Computed values

Na2CrO4 in R-3, +0.5% biaxial strain in the (0001) plane / r2SCAN meta-GGA / unit-cell edge length a 14.86 angstrom / c 9.902 angstrom / crystallographic density D_x 2.557 g/cm3 / mean NN distance 1.826 angstrom / shortest O nearest-neighbour distance 1.637 angstrom / first-shell O bond distance (max.) 1.650 angstrom [experiment: unstrained Na2CrO4 (orthorhombic, Cmcm): density = 2.71 g/cm³]
magnetite (Fe3O4) in Fd-3m / r2SCAN meta-GGA / unit-cell edge length a 8.350 angstrom / crystallographic density D_x 5.284 g/cm3 / mean NN distance 1.925 angstrom / shortest Fe nearest-neighbour distance 1.875 angstrom / first-shell Fe bond distance (max.) 2.049 angstrom [experiment: a = 8.39 Å (magnetite), density = 5180 kg/m³ (cubic, 293 K)]
monoclinic VZrTiTe6 in #8, +1.6% (001) biaxial strain / r²SCAN+rVV10 / unit-cell edge length a 15.10 angstrom / b 3.874 angstrom / c 9.406 angstrom / crystallographic density D_x 6.118 g/cm3 / mean NN distance 2.781 angstrom / shortest Zr nearest-neighbour distance 2.842 angstrom
TaNbW2C3 in R3m / r2SCAN meta-GGA / unit-cell edge length a 3.082 angstrom / c 30.21 angstrom / crystallographic density D_x 13.59 g/cm3 / mean NN distance 2.159 angstrom
tetragonal BiGd2O2 in #139, -2% (001) biaxial strain / GGA-PBEsol / unit-cell edge length a 3.793 angstrom / c 13.68 angstrom / crystallographic density D_x 9.373 g/cm3 / mean NN distance 2.483 angstrom / shortest O nearest-neighbour distance 2.228 angstrom / first-shell O bond distance (max.) 2.228 angstrom [experiment: unstrained BiGd2O2 (I4/mmm): a = 3.918 Å (powder)]
Y2ZnSnO6 in C2/m / r2SCAN meta-GGA / unit-cell edge length a 9.829 angstrom / b 5.524 angstrom / c 5.453 angstrom / crystallographic density D_x 6.113 g/cm3 / mean NN distance 2.074 angstrom / lattice angle β of the conventional cell 122.8 degrees
monoclinic C10H2I2O2S2 in #14, P = 6 GPa / r²SCAN+D3(BJ) / unit-cell edge length a 3.603 angstrom / b 6.523 angstrom / c 19.77 angstrom / crystallographic density D_x 3.403 g/cm3 / mean NN distance 1.389 angstrom / shortest O nearest-neighbour distance 1.229 angstrom [experiment: C10H2I2O2S2 (P21/c): a = 4.168, b = 6.676 Å (single crystal, 93.1 K, single-crystal X-ray diffraction, on the paper's own axes)]
tetragonal SnFeMg in #129, parallel spin configuration / GGA-PBEsol / unit-cell edge length a 4.075 angstrom / c 6.615 angstrom / crystallographic density D_x 6.013 g/cm3 / mean NN distance 2.724 angstrom
trigonal CoPt5Mn2 in #156 / GGA-PBEsol / unit-cell edge length a 2.733 angstrom / c 17.49 angstrom / crystallographic density D_x 16.79 g/cm3 / mean NN distance 2.597 angstrom / shortest Co nearest-neighbour distance 2.443 angstrom / first-shell Co bond distance (max.) 2.733 angstrom
orthorhombic ordered Mg0.25Cd0.75O in #47, +1.5% (001) biaxial strain / HSE06 hybrid DFT / unit-cell edge length a 3.291 angstrom / b 4.696 angstrom / c 6.489 angstrom / crystallographic density D_x 7.047 g/cm3 / mean NN distance 2.269 angstrom / shortest Cd nearest-neighbour distance 2.287 angstrom
CaAg2 in Imma, +2% biaxial strain in the (001) plane / r2SCAN meta-GGA / unit-cell edge length a 4.776 angstrom / b 7.439 angstrom / c 7.949 angstrom / crystallographic density D_x 6.017 g/cm3 / mean NN distance 2.901 angstrom / shortest Ca nearest-neighbour distance 3.231 angstrom [experiment: CaAg2 (Imma): a = 4.68, b = 7.26, c = 8.14 Å (diffraction, on the paper's own axes)]
orthorhombic ordered Sn0.2Ge0.8Se in #71 / r2SCAN meta-GGA / unit-cell edge length a 4.023 angstrom / b 5.710 angstrom / c 20.22 angstrom / crystallographic density D_x 5.750 g/cm3 / mean NN distance 2.790 angstrom
SrPtGa2Si in I4mm, at 5 GPa / r2SCAN meta-GGA / unit-cell edge length a 4.224 angstrom / c 10.53 angstrom / crystallographic density D_x 7.960 g/cm3 / mean NN distance 2.579 angstrom / shortest Si nearest-neighbour distance 2.362 angstrom / first-shell Si bond distance (max.) 2.619 angstrom
tetragonal Pt12CuMnTa2 in #139, +1% (001) biaxial strain / GGA-PBEsol / unit-cell edge length a 5.600 angstrom / c 15.30 angstrom / crystallographic density D_x 19.52 g/cm3 / mean NN distance 2.739 angstrom / shortest Cu nearest-neighbour distance 2.754 angstrom / first-shell Cu bond distance (max.) 2.800 angstrom
tetragonal Ba4SbTe2Br in #139 / HSE06 hybrid DFT / unit-cell edge length a 6.984 angstrom / c 14.13 angstrom / crystallographic density D_x 4.850 g/cm3 / mean NN distance 3.451 angstrom
rhombohedral BiRuNaSbO6 in #146, -1.2% (0001) biaxial strain / r2SCAN meta-GGA / unit-cell edge length a 5.365 angstrom / c 15.66 angstrom / crystallographic density D_x 7.031 g/cm3 / mean NN distance 2.062 angstrom / shortest Na nearest-neighbour distance 2.242 angstrom / first-shell Na bond distance (max.) 2.242 angstrom
triclinic Al2MoNbTi in #2 / r2SCAN meta-GGA / unit-cell edge length a 5.293 angstrom / b 5.299 angstrom / c 6.906 angstrom / crystallographic density D_x 5.987 g/cm3 / mean NN distance 2.657 angstrom / shortest Al nearest-neighbour distance 2.617 angstrom
orthorhombic PdYGeSi in #63, +1% (010) biaxial strain / r2SCAN meta-GGA / unit-cell edge length a 4.137 angstrom / b 17.12 angstrom / c 4.248 angstrom / crystallographic density D_x 6.536 g/cm3 / mean NN distance 2.613 angstrom / shortest Si nearest-neighbour distance 2.412 angstrom
trigonal ZrIn2Cl6 in #162, P = 6 GPa / r²SCAN+rVV10 / unit-cell edge length a 7.113 angstrom / c 5.092 angstrom / crystallographic density D_x 3.971 g/cm3 / mean NN distance 2.554 angstrom / shortest Zr nearest-neighbour distance 2.459 angstrom / first-shell Zr bond distance (max.) 2.459 angstrom
monoclinic Mo2V7 in #12, P = 2 GPa / r2SCAN meta-GGA / unit-cell edge length a 9.484 angstrom / b 3.019 angstrom / c 9.044 angstrom / crystallographic density D_x 7.402 g/cm3 / mean NN distance 2.583 angstrom / shortest V nearest-neighbour distance 2.570 angstrom
orthorhombic PdK2Se2 in #71 / r2SCAN meta-GGA / unit-cell edge length a 3.771 angstrom / b 7.429 angstrom / c 9.689 angstrom / crystallographic density D_x 4.192 g/cm3 / mean NN distance 2.846 angstrom
monoclinic C3HClTe3 in #14, P = 6 GPa / r²SCAN+D3(BJ) / unit-cell edge length a 3.850 angstrom / b 10.97 angstrom / c 13.93 angstrom / crystallographic density D_x 5.138 g/cm3 / mean NN distance 1.668 angstrom / shortest H nearest-neighbour distance 1.080 angstrom
ZrTi4Se10 in P-3m1 / r²SCAN+rVV10 / unit-cell edge length a 3.595 angstrom / c 30.44 angstrom / crystallographic density D_x 5.225 g/cm3 / mean NN distance 2.581 angstrom
monoclinic AuIrS4 in #10, +2.25% (001) biaxial strain / HSE06 hybrid DFT / unit-cell edge length a 4.636 angstrom / b 3.631 angstrom / c 6.973 angstrom / crystallographic density D_x 7.321 g/cm3 / mean NN distance 2.288 angstrom / shortest Ir nearest-neighbour distance 2.359 angstrom